Simulation summary

La2CF in R-3m; DFT-PBEsol; electron-phonon resistivity at 300 K along the direction of highest conductivity: 25.80 μΩ-cm; ρ_max/ρ_min over crystal directions: 1.22; phonon contribution to the electrical resistivity at 77 K (Ziman formula): 3.57 μΩ-cm; phonon-limited temperature coefficient of resistivity α (300 K): 0.39 % per K; electron momentum relaxation time at 300 K (Drude model): 9.4 fs; plasma frequency (PBEsol): 4.36 eV
tetragonal PoCl4 in #141; DFT-r2SCAN; mass density: 4.47 g/cm^3; energy relative to competing phases: 83 meV atom⁻¹; cohesive energy Ec: 2.24 eV atom⁻¹
LuIrGe in Pnma; DFT-r2SCAN; mean atomic volume: 17.8 A^3/atom; vs experimental value: volume = 17.65 Å³/atom (diffraction)
orthorhombic AlSeBr in #31; DFT-HSE06; calculated band gap Eg: 4.06 eV
monoclinic BiSbS3 in #11; DFT-r2SCAN; static dielectric constant κ: 51.0
orthorhombic LiInGa in #51, wavelength: 250, thickness: 10; PBEsol, for the best-conducting or the mean polarisation; Epl of the lowest plasmon mode (best-conducting or average polarization): 11.87 eV
tetragonal ZrCuSn2 in #129; DFT-r2SCAN; formation energy from the elements: -0.33 eV atom⁻¹
K2O in P42/mnm; DFT-HSE06; calculated band gap Eg: 1.85 eV
ilmenite-type TiSnO3 in #148; DFT-r2SCAN; largest principal effective mass of holes: 0.70 m0; hole density-of-states effective mass: 0.48 m0; splitting between the top two valence bands at the VBM: 2.40 eV; minimum splitting between the top two valence bands near the VBM: 2.28 eV; mean in-plane effective mass of holes mh*: 0.42 m0
trigonal ordered GaSe0.25S0.75 in #156; r2SCAN+rVV10; mean atomic volume: 22.3 A^3/atom
shandite-type Rh3Sn2S2; r2SCAN+rVV10 (remark: the magnetic order is undecided); max. atomic moment: 0.14 μB; saturation magnetization: 0.05 T; magnitude of the spin polarization at the Fermi level: 5 %; energy by which FM order is favored over the best competing order: 3 meV per magnetic atom
tetragonal CsCuCdS2 in #119; r2SCAN+rVV10; net magnetization: 0.00 μB/atom